Computed values

Bi4Si3O12 (I-43d), Cr substituting for Si, 1 in 6 by HSE06 -> computed largest gap near EF 3.662 eV, computed HOMO-LUMO gap 3.662 eV, total spin moment ms of the cell 2 Bohr magnetons, largest atomic spin magnetic moment 1.851 Bohr magnetons; vs measured: undoped Bi4Si3O12 (I-43d): optical gap = 4.35 eV (single crystal, transmission cut-off wavelength)
La2IrRh2Hg (C2/m) by PET-MAD-S 1.6 (machine-learned potential) -> modulus of rigidity (Hill average) 39.19 GPa, isotropic Young's modulus in the Voigt–Reuss–Hill (VRH) scheme 106.1 GPa, ω_max(Γ) of the simulation cell 226.5 cm^-1, ΔH_mix relative to La₂Rh₃Hg (R3̄m) and La₂Ir₃Hg (R3̄m) -1.222 meV/atom, Hill-averaged Poisson ratio 0.354, polycrystalline longitudinal elastic wave velocity vl 3.792 km s⁻¹
BiIn₄Ag₁₅ (P4/mmm, No. 123), neutral In monovacancy (V_In) (site 2 of 2), 40-atom cell by r2SCAN -> average displacement of first-nearest-neighbor atoms away from the defect site -0.060 Å, largest atomic shift in the host crystal 0.114 Å
Co₂RhNb₂ (P4/mbm, No. 127), Ag atom occupying a Rh lattice site (Ag_Rh), 1 in 6 by HSE06 -> substitution energy E_sub 1.45 eV